First-principles data

Within GGA-PBE, a neutral N vacancy (next to 2 Ge and 2 Si) in Si2GeN4 [Imma] (28-atom cell) is found to have a computed widest gap near the Fermi level of 0.896 eV and a computed gap between filled and empty levels of 0.000 eV. Within LAK, Fe substituting for Ti (site 1 of 2) in BaSrTi2O6 [Cm] (1 in 6) (remark: doubtful) is found to have a computed widest gap near the Fermi level of 0.375 eV. In the lab, Ba0.5Sr0.5TiO3 (alloy, Pm-3m) shows an optical gap of 3.96 eV (film). Cd_In (site 1 of 2) in InAl₂N₃ [P3m1, trigonal] (substituted fraction x = 1/8) was studied in LDA, where its computed widest gap near the Fermi level equals 0.977 eV and its computed gap between filled and empty levels equals 0.000 eV. P_O in Ba₂OI₂ [Ibam, orthorhombic] (substituted fraction x = 1/10) was studied in r²SCAN, where its computed widest gap near the Fermi level equals 1.016 eV and its computed gap between filled and empty levels equals 0.920 eV. Within HSE, F_O (site 3 of 3) in SbPO₅ [C2/c, monoclinic] (substituted fraction x = 1/20) is found to have a computed widest gap near the Fermi level of 2.727 eV, a computed gap between filled and empty levels of 1.104 eV and a largest spin moment on one atom of 0.302 μB. Within HSE06@PBE, Se_S⁰ in SnSSe [Imma, orthorhombic] (24-site supercell) is found to have a computed widest gap near the Fermi level of 1.075 eV and a computed gap between filled and empty levels of 1.075 eV. Experimentally, SnSSe (alloy, P-3m1) has a band gap of 1.59 eV (nanostructure, diffuse reflectance). V_Br⁰ (site 2 of 3) in Ta₂Br₅Cl₃ [Cm, monoclinic] (30-site supercell) was studied in HSE, where its computed widest gap near the Fermi level equals 1.000 eV, its computed gap between filled and empty levels equals 0.617 eV, its net spin moment of the cell equals 1 μB and its largest spin moment on one atom equals 0.326 μB. Within PBE+D3(BJ), W₃MoSe₆Te₂ [Pmm2, orthorhombic] is found to have a computed widest gap near the Fermi level of 0.762 eV and a computed gap between filled and empty levels of 0.762 eV. N_O (site 2 of 7) in orthorhombic La₂Ti₂O₇ [Cmc2₁, orthorhombic] (3.57% N-doped) was studied in LDA, where its computed widest gap near the Fermi level equals 1.837 eV and its computed gap between filled and empty levels equals 0.318 eV. As measured, undoped La2Ti2O7 (monoclinic perovskite, P21) has a band gap of 3.8 eV. MgZnO₂ [P3m1, trigonal] was studied in PBE+D3, where its computed widest gap near the Fermi level equals 1.573 eV and its computed gap between filled and empty levels equals 1.573 eV. As measured, Mg0.5Zn0.5O (alloy) has a band gap of 4.5 eV (film, metastable solid solution). Within HSE06@PBE, SnGeSi₄N₈ [Pm, monoclinic] is found to have a computed widest gap near the Fermi level of 4.016 eV and a computed gap between filled and empty levels of 4.016 eV. Pb_Al (site 2 of 2) in defect chalcopyrite CdAl₂Te₄ (substituted fraction x = 1/10) was studied in HSE, where its computed widest gap near the Fermi level equals 1.141 eV, its computed gap between filled and empty levels equals 0.489 eV and its largest spin moment on one atom equals 0.124 μB. Within PBE0@PBE, Bi_Sb⁰ (site 2 of 3) in BiSb₃Se₂Te₄ [Cm, monoclinic] (30-site supercell) is found to have a computed widest gap near the Fermi level of 0.461 eV and a computed gap between filled and empty levels of 0.461 eV. CdZnS2 [R3m] was studied in GGA-PBE, where its computed widest gap near the Fermi level equals 1.384 eV and its computed gap between filled and empty levels equals 1.384 eV. Within HSE06@PBE, N_O (next to 1 Nb) in zeta-Nb₂O₅ (substituted fraction x = 1/20) (remark: doubtful) is found to have a computed widest gap near the Fermi level of 1.866 eV. Experiment gives undoped Nb2O5 (phase not stated) a band gap of 3.4 eV (approximate). A neutral O vacancy (site 4 of 6) in HfZr3O8 [Amm2] (24-atom cell) was studied in GGA-PBE, where its computed widest gap near the Fermi level equals 2.964 eV and its computed gap between filled and empty levels equals 1.058 eV. Within PBE0, LaLiOS [P4/nmm, tetragonal] is found to have a computed widest gap near the Fermi level of 4.886 eV and a computed gap between filled and empty levels of 4.886 eV. SiGe [P2₁/m, monoclinic] (+2% in-plane biaxial strain, (001)-oriented (pseudocubic {110})) was studied in GGA-PBEsol, where its computed widest gap near the Fermi level equals 0.273 eV and its computed gap between filled and empty levels equals 0.273 eV. As measured, Si0.5Ge0.5 (alloy, amorphous) has an optical gap of 1.43 eV (film, hydrogenated a-Si,Ge:H, about 50 at.% Ge, magnetron sputtered, Tauc plot). Within HSE, Sr₆GaN₅ [P6₃/mcm, hexagonal] (remark: doubtful) is found to have a computed widest gap near the Fermi level of 1.193 eV. Ga_Al⁰ in Li₃Al₂GaO₆ [C2/m, monoclinic] (48-site supercell) was studied in HSE06@PBE, where its computed widest gap near the Fermi level equals 7.029 eV and its computed gap between filled and empty levels equals 7.029 eV. V_N⁰ (site 3 of 8) in GaAl₇N₈ [Pm, monoclinic] (32-site supercell) was studied in GGA-PBEsol, where its computed widest gap near the Fermi level equals 2.741 eV and its computed gap between filled and empty levels equals 0.000 eV. N substituting for O (site 3 of 4) in WMoO6 [Cmm2] (4.17% N) was studied in r2SCAN0 (remark: doubtful), where its computed widest gap near the Fermi level equals 2.404 eV. Within r²SCAN, Sn substituting for Nb in Li2BiNbO6 [R-3] (1 in 4) is found to have a computed widest gap near the Fermi level of 1.298 eV and a computed gap between filled and empty levels of 0.000 eV. Within LDA, GeSi₅N₈ [I4̄, tetragonal] is found to have a computed widest gap near the Fermi level of 3.689 eV and a computed gap between filled and empty levels of 3.689 eV. Within HSE, SrPbTi₂O₆ [P4mm, tetragonal] is found to have a computed widest gap near the Fermi level of 2.681 eV and a computed gap between filled and empty levels of 2.681 eV. When Pb0.5Sr0.5TiO3 (alloy) is measured, the optical gap is 3.55 eV (film). Within GGA-PBE, a neutral Cu-on-S antisite (site 1 of 3) in Cu3PS4 [Pmn21] (32-atom cell) is found to have a computed widest gap near the Fermi level of 0.561 eV and a computed gap between filled and empty levels of 0.000 eV. Within HSE, MgCdZnTe3 [P3m1] is found to have a computed widest gap near the Fermi level of 1.888 eV and a computed gap between filled and empty levels of 1.888 eV. N_O (site 3 of 5) in In₂PO₅ [P1̄, triclinic] (substituted fraction x = 1/20) was studied in HSEsol (remark: doubtful), where its computed widest gap near the Fermi level equals 1.249 eV. Within HSE06@PBE, V_O⁰ (next to 3 Al) in InGaAl₂O₆ [Cm, monoclinic] (30-site supercell) is found to have a computed widest gap near the Fermi level of 2.544 eV and a computed gap between filled and empty levels of 2.083 eV. V_Sn⁰ (next to 5 S and 1 Se) in a sheet of TiSn₃S₇Se (36-site supercell) was studied in HSE03, where its computed widest gap near the Fermi level equals 0.778 eV and its computed gap between filled and empty levels equals 0.778 eV. Within GGA-PBEsol, V_O⁰ (site 4 of 4) in HfTiO₄ [P2₁, monoclinic] (24-site supercell) is found to have a computed widest gap near the Fermi level of 1.955 eV and a computed gap between filled and empty levels of 0.605 eV. Experimentally, HfTiO4 (orthorhombic, Pbcn) has an optical gap of 3.42 eV (film, as deposited, indirect allowed transition, XPS Hf:Ti 0.48:0.52, optical absorption). Within GGA-PBE, Mgᵢ⁰ in Mg₂SnSiN₄ [I4̄, tetragonal] (32-site supercell) is found to have a computed widest gap near the Fermi level of 1.549 eV and a computed gap between filled and empty levels of 0.000 eV.